Simulation summary

* wurtzite InN (P63mc): PET-MAD-S 1.6+D3(BJ) (machine-learned potential) G_Hill 54.16 GPa, Young's modulus (Voigt–Reuss–Hill average) 144.2 GPa, elastic stiffness coefficient c11 223.6 GPa, elastic stiffness coefficient c12 115.7 GPa, elastic stiffness coefficient c13 95.14 GPa, elastic stiffness coefficient c33 226.4 GPa; vs observed: C12 104 GPa (wurtzite, 300 K); InN (P63mc): C11 225 GPa (film, grazing-incidence inelastic x-ray scattering), C13 108 GPa (film, grazing-incidence inelastic x-ray scattering), C33 265 GPa (film, grazing-incidence inelastic x-ray scattering)
* CdHg3Te4 (P-43m): Stillinger-Weber (force field) G_Hill 15.72 GPa, Young's modulus (Voigt–Reuss–Hill average) 41.97 GPa, elastic stiffness coefficient c11 58.23 GPa, elastic stiffness coefficient c12 34.48 GPa, elastic stiffness coefficient c44 18.96 GPa, Poisson's ratio ν_H in the Hill approximation 0.335
* scheelite-type ZrGeO4: r2SCAN G_Hill 98.10 GPa, Young's modulus (Voigt–Reuss–Hill average) 257.4 GPa, elastic stiffness coefficient c11 420.8 GPa, elastic stiffness coefficient c12 179.8 GPa, elastic stiffness coefficient c13 140.1 GPa
* BaS2 (C2/c): r2SCAN G_Hill 14.56 GPa, Young's modulus (Voigt–Reuss–Hill average) 38.74 GPa, Poisson's ratio ν_H in the Hill approximation 0.330, polycrystalline longitudinal elastic wave velocity v_l 3.913 km s⁻¹, polycrystalline shear wave velocity 1.971 km s⁻¹, Debye temperature from elastic wave velocities 212.3 K
* cubic AlP: PBE+D3(BJ) G_Hill 47.32 GPa, Young's modulus (Voigt–Reuss–Hill average) 120.5 GPa, elastic stiffness coefficient c11 130.8 GPa, elastic stiffness coefficient c12 67.80 GPa, elastic stiffness coefficient c44 62.20 GPa
* 3C-Ag: SevenNet-l3i5 (machine-learned potential) G_Hill 21.60 GPa, Young's modulus (Voigt–Reuss–Hill average) 60.15 GPa, elastic stiffness coefficient c11 111.1 GPa, elastic stiffness coefficient c12 84.28 GPa, elastic stiffness coefficient c44 29.72 GPa; vs observed: shear modulus 30.3 GPa (293 K, isotropic aggregate), Young's modulus 75 GPa (293 K), C11 120 GPa (fcc, single crystal, 298 K), C12 93 GPa (cubic, single crystal, 298 K, adiabatic), C44 45.5 GPa (single crystal, 298 K)
* NiCo2Fe (Pmm2): PET-OMat-S (machine-learned potential) G_Hill 81.07 GPa, Young's modulus (Voigt–Reuss–Hill average) 210.7 GPa, Poisson's ratio ν_H in the Hill approximation 0.299, polycrystalline longitudinal elastic wave velocity v_l 5.691 km s⁻¹, polycrystalline shear wave velocity 3.045 km s⁻¹, Debye temperature from elastic wave velocities 454.8 K
* HfTi2CN2 (P3m1): PET-OMAD-S (machine-learned potential) G_Hill 166.8 GPa, Young's modulus (Voigt–Reuss–Hill average) 409.2 GPa, elastic stiffness coefficient c11 461.2 GPa, elastic stiffness coefficient c12 131.8 GPa, elastic stiffness coefficient c13 156.6 GPa, elastic stiffness coefficient c33 433.4 GPa
* In4Au (Ccce): PET-OMAD-S (machine-learned potential) G_Hill 7.07 GPa, Young's modulus (Voigt–Reuss–Hill average) 20.32 GPa, Poisson's ratio ν_H in the Hill approximation 0.438, polycrystalline longitudinal elastic wave velocity v_l 2.663 km s⁻¹, polycrystalline shear wave velocity 0.884 km s⁻¹, Debye temperature from elastic wave velocities 103.7 K
* LiMg2 (P63/mmc): MEAM (force field) G_Hill 9.49 GPa, Young's modulus (Voigt–Reuss–Hill average) 25.28 GPa, E − E(P-3m1) -6.27 meV atom⁻¹
* Zr2PbSrO6 (Pmm2): MACE-MPA-0 (machine-learned potential) G_Hill 50.77 GPa, Young's modulus (Voigt–Reuss–Hill average) 134.4 GPa, Poisson's ratio ν_H in the Hill approximation 0.324, polycrystalline longitudinal elastic wave velocity v_l 5.552 km s⁻¹, polycrystalline shear wave velocity 2.834 km s⁻¹, Debye temperature from elastic wave velocities 382.8 K
* Zr2N2O (I4/mmm): PBEsol G_Hill 38.71 GPa, Young's modulus (Voigt–Reuss–Hill average) 107.3 GPa, Poisson's ratio ν_H in the Hill approximation 0.386, polycrystalline longitudinal elastic wave velocity v_l 6.974 km s⁻¹, polycrystalline shear wave velocity 3.006 km s⁻¹
* NiCoFe2 (R3m): EAM (force field) G_Hill 45.18 GPa, Young's modulus (Voigt–Reuss–Hill average) 122.3 GPa, elastic stiffness coefficient c11 250.1 GPa, elastic stiffness coefficient c12 103.0 GPa, elastic stiffness coefficient c13 69.93 GPa, elastic stiffness coefficient c33 270.4 GPa
* 3C-GeC: GFN1-xTB (tight binding) G_Hill 108.5 GPa, Young's modulus (Voigt–Reuss–Hill average) 265.1 GPa, elastic stiffness coefficient c11 265.9 GPa, elastic stiffness coefficient c12 105.3 GPa, elastic stiffness coefficient c44 132.7 GPa
* BP (F-43m), lattice fixed to that of BAs: MACE-MPA-0 (machine-learned potential) G_Hill 76.72 GPa, Young's modulus (Voigt–Reuss–Hill average) 181.1 GPa, elastic stiffness coefficient c11 171.4 GPa, elastic stiffness coefficient c12 55.83 GPa, elastic stiffness coefficient c44 92.72 GPa, Poisson's ratio ν_H in the Hill approximation 0.180; vs observed: unstrained BP (F-43m): shear modulus 136 GPa, Young's modulus 324 GPa, C12 100 GPa (293 K), Poisson's ratio 0.19; unstrained BP (cubic, F-43m): C11 315 GPa (single crystal, 298 K); unstrained BP (zincblende, F-43m): C44 160 GPa (298 K, Brillouin scattering)
* HgAg3 (Pm-3m): CHGNet 0.3.0 (machine-learned potential) G_Hill 9.93 GPa, Young's modulus (Voigt–Reuss–Hill average) 28.36 GPa, elastic stiffness coefficient c11 74.13 GPa, elastic stiffness coefficient c12 60.47 GPa, elastic stiffness coefficient c44 12.77 GPa, Poisson's ratio ν_H in the Hill approximation 0.427
* omeiite (OsAs2) (Pnnm): MACE-MPA-0+D3(BJ) (machine-learned potential) G_Hill 138.5 GPa, Young's modulus (Voigt–Reuss–Hill average) 342.9 GPa, Poisson's ratio ν_H in the Hill approximation 0.238, polycrystalline longitudinal elastic wave velocity v_l 5.986 km s⁻¹, polycrystalline shear wave velocity 3.512 km s⁻¹, Debye temperature from elastic wave velocities 453.0 K
* ordered Mg0.125Cd0.25Zn0.625Te (P3m1): SevenNet-0 (machine-learned potential) G_Hill 13.01 GPa, Young's modulus (Voigt–Reuss–Hill average) 35.20 GPa, elastic stiffness coefficient c11 57.91 GPa, elastic stiffness coefficient c12 33.21 GPa, elastic stiffness coefficient c13 27.23 GPa, elastic stiffness coefficient c33 68.72 GPa
* Cu2TaTi (Fm-3m): EAM (force field) G_Hill 35.61 GPa, Young's modulus (Voigt–Reuss–Hill average) 98.49 GPa, elastic stiffness coefficient c11 148.1 GPa, elastic stiffness coefficient c12 136.4 GPa, elastic stiffness coefficient c44 92.63 GPa, Poisson's ratio ν_H in the Hill approximation 0.383
* Sn (Pm-3m): PET-OMat-S (machine-learned potential) G_Hill 15.06 GPa, Young's modulus (Voigt–Reuss–Hill average) 40.78 GPa, elastic stiffness coefficient c11 120.2 GPa, elastic stiffness coefficient c12 9.82 GPa, elastic stiffness coefficient c44 3.67 GPa, Poisson's ratio ν_H in the Hill approximation 0.354; vs observed: Sn (I41/amd): Young's modulus 44.3 GPa (298 K); Sn (beta (white tin), I41/amd): Poisson's ratio 0.33; Sn (tetragonal, I41/amd): shear modulus 18.4 GPa
* MnMgS2 (C2/m): PET-OMat-S (machine-learned potential) G_Hill 36.19 GPa, Young's modulus (Voigt–Reuss–Hill average) 93.24 GPa, Poisson's ratio ν_H in the Hill approximation 0.288, polycrystalline longitudinal elastic wave velocity v_l 6.035 km s⁻¹, polycrystalline shear wave velocity 3.292 km s⁻¹, Debye temperature from elastic wave velocities 418.5 K
* AlAuCs2I6 (P4/mmm): PET-OMAD-S (machine-learned potential) G_Hill 11.24 GPa, Young's modulus (Voigt–Reuss–Hill average) 29.19 GPa, elastic stiffness coefficient c11 51.28 GPa, elastic stiffness coefficient c12 14.09 GPa, elastic stiffness coefficient c13 12.70 GPa, elastic stiffness coefficient c33 38.11 GPa
* Ta2TiAl9 (Fmmm): MACE-MPA-0 (machine-learned potential) G_Hill 106.3 GPa, Young's modulus (Voigt–Reuss–Hill average) 258.5 GPa, Poisson's ratio ν_H in the Hill approximation 0.216, polycrystalline longitudinal elastic wave velocity v_l 7.065 km s⁻¹, polycrystalline shear wave velocity 4.252 km s⁻¹, Debye temperature from elastic wave velocities 563.2 K
* ordered Ta0.5Nb0.5Bi (Imm2): PET-OMat-S (machine-learned potential) G_Hill 36.66 GPa, Young's modulus (Voigt–Reuss–Hill average) 99.01 GPa, Poisson's ratio ν_H in the Hill approximation 0.350, polycrystalline longitudinal elastic wave velocity v_l 3.598 km s⁻¹, polycrystalline shear wave velocity 1.727 km s⁻¹, Debye temperature from elastic wave velocities 202.2 K